Calculated properties

revPBE+D3 run on simple cubic Bi (Pm-3m) finished: incompressibility = 55 GPa; vs experimental value: Bi (R-3m): bulk modulus 31.3 GPa (cast)
MACE-MPA-0 (machine-learned potential) run on CSi₇ (P4̄3m) finished: incompressibility = 81 GPa
GGA-PBEsol run on fcc copper finished: incompressibility = 166 GPa; vs experimental value: bulk modulus 135.3 GPa (single crystal, from literature single-crystal elastic constants)
PET-OMat-S (machine-learned potential) run on Ti₂IrCu (P4/mmm) finished: incompressibility = 169 GPa
GGA-PBE run on fluorite-type tin dioxide (Fm3̄m) finished: incompressibility = 191 GPa; vs experimental value: SnO2 (rutile, P42/mnm): bulk modulus 211.73 GPa (298 K, isothermal, Hill average from single-crystal constants, ultrasonic pulse)
MACE-MPA-0 (machine-learned potential) run on Pt₄AgCuIn₂ (P4/mmm) finished: incompressibility = 156 GPa
SevenNet-l3i5+D3(BJ) (machine-learned potential) run on SnSiO3 (Cm) finished: incompressibility = 64 GPa
MACE-MPA-0+D3(BJ) (machine-learned potential) run on MgSiP₂O₈ (Amm2) finished: incompressibility = 89 GPa